| crystal | space group | system | method | remark | calculated energy gap [eV] | measured |
|---|---|---|---|---|---|---|
| trigonal Mo1 S3 Ta1 Te1 | P3m1 | +2% biaxial strain in the (0001) plane, other dimensions held | HSE06+D3(BJ) | - | 0.00 | - |
| rhombohedral La2 Na1 O6 Ta1 | R3 | - | HSE06 | - | 5.88 | - |
| trigonal Ir2 Mg1 Sn2 | P-3m1 | -1.5% biaxial strain in the (11-20) plane | OFR2 | - | 0.00 | - |
| MoFe2Rh | I4/mmm | - | PBEsol | - | 0.00 | - |
| tetragonal Ca4 O5 Zn1 | I4 | +1.8% shear strain between [001] and [110] | r2SCAN | - | 3.87 | - |
| orthorhombic Ca1 Ga1 Si1 | Pmmm | on the lattice of SrGaSi | HSE06 | - | 0.00 | unstrained Ca1 Ga1 Si1 (phase not stated): band gap 0 eV (a metal, no gap) |
| tetragonal Ga1 Ge1 Ir2 Sr2 | P4mm | - | WC | - | 0.00 | - |
| tetragonal Cu1 Pt3 | P4/mmm | - | OFR2 | - | 0.00 | - |
| monoclinic C1 N1 Nb1 Ti1 | P2/m | on the lattice of VTiCN | HISS | - | 0.00 | - |
| tetragonal Mg2 O3 Zn1 | P4/nmm | +3% uniaxial strain along [100], other dimensions held | GLLB-SC | - | 4.17 | - |
| tetragonal SrS2 (strontium disulfide) | I4/mcm | at 1.5 GPa | PBEsol+D3(BJ) | - | 1.03 | SrS2 (C2/c): band gap 2.47 eV (nanostructure, diffuse reflectance) |
| trigonal Bi1 F1 Te1 | P3m1 | -0.8% uniaxial strain along [11-20] | HSE06+D3 | - | 1.80 | - |
| Na2MgC2O6 | R-3 | - | DD-RSH-CAM | - | 9.92 | - |
| hexagonal Mo1 N2 Zn1 | P63/mmc | +1.5% biaxial strain in the (10-10) plane | TM | - | 0.17 | - |
| triclinic LiMgBO3 (lithium magnesium borate) | P-1 | - | HSE06 | - | 6.66 | - |
| cubic Ga1 Ni1 Ta1 | F-43m | +2% biaxial strain in the (001) plane | LDA | doubtful: the gap is so narrow that the bands may be crossed or inverted | 0.13 | - |
| AuIn4AlTe8 | P-42m | - | TPSS | - | 0.42 | - |
| trigonal Mg1 Se2 Te1 Zn2 | P3m1 | - | HSE12s | - | 1.52 | - |
| hexagonal Hf2S (dihafnium sulfide) | P63/mmc | - | HSE06 | - | 0.00 | - |
| hexagonal NbAs2 (niobium diarsenide) | P6422 | - | v2-sregTM | - | 0.00 | NbAs2 (C2/m): band gap 0 eV (a metal, no gap) |
| tetragonal As1 Mg1 Na1 | P4/nmm | - | HSE06 | - | 1.79 | - |
| rhombohedral Br2 Ge1 Y2 | R-3m | - | MS2 | - | 0.22 | - |
| hexagonal Mg2Sn (dimagnesium stannide) | P63/mmc | on the lattice of Mg2Ga | HSE06 | - | 0.00 | unstrained Mg2Sn (antifluorite, Fm-3m): band gap 0.33 eV (0 K) |
| MoTa2W3 | Cmm2 | - | HISS+SOC | - | 0.00 | - |